First-principles data

* ZrTiO4 (I-4m2), +1.5% biaxial strain in the (001) plane: AM05 computed Eg^dir 2.458 eV; vs measured: unstrained ZrTiO4 (alloy, Pbcn): band gap 3.65 eV (diffuse reflectance at room temperature)
* alpha-PbO (No. 129), -1% biaxial strain in the (001) plane: PBE+D3(BJ) computed Eg^dir 2.156 eV; vs measured: unstrained PbO (P4/nmm): smallest direct gap 2.84 eV (300 K, optical absorption)
* ordered ZnIn₀.₅Al₁.₅O₄ (No. 166), at 12 GPa: r²SCAN computed Eg^dir 3.921 eV
* TiO₂ (anatase), -2.25% uniaxial strain along [001], other dimensions held: rev-vdW-DF2 computed Eg^dir 2.378 eV; vs measured: unstrained TiO2 (anatase, I41/amd): smallest direct gap 3.5 eV
* zinc-blende ZnS (F-43m): PBE0@PBE computed Eg^dir 3.903 eV; vs measured: band gap 3.6 eV (sphalerite)
* HfSi₂O₆ (No. 5): PBE computed Eg^dir 5.284 eV
* Sc₂In₂Al₃N₇ (No. 160), -1% biaxial strain in the (0001) plane: r²SCAN computed Eg^dir 1.872 eV
* SnPbSSe (No. 156): HSE06@PBE computed Eg^dir 1.068 eV
* LiCO₂ (No. 14): HSE06@PBE computed Eg^dir 5.265 eV
* ordered Ge₀.₅Si₂.₅N₄ (No. 82), +3% biaxial strain in the (001) plane, other dimensions held: HSE06@PBE computed Eg^dir 4.824 eV
* CsCdBr3 (P63/mmc), +2% uniaxial strain along [11-20]: r²SCAN+D3(BJ) computed Eg^dir 3.505 eV; vs measured: unstrained CsCdBr3 (P63/mmc): optical gap 4.1 eV (experimental value quoted from earlier work)
* ordered PbZr₀.₅Ti₀.₅O₃ (No. 225), at 5 GPa: PBE+U computed Eg^dir 2.523 eV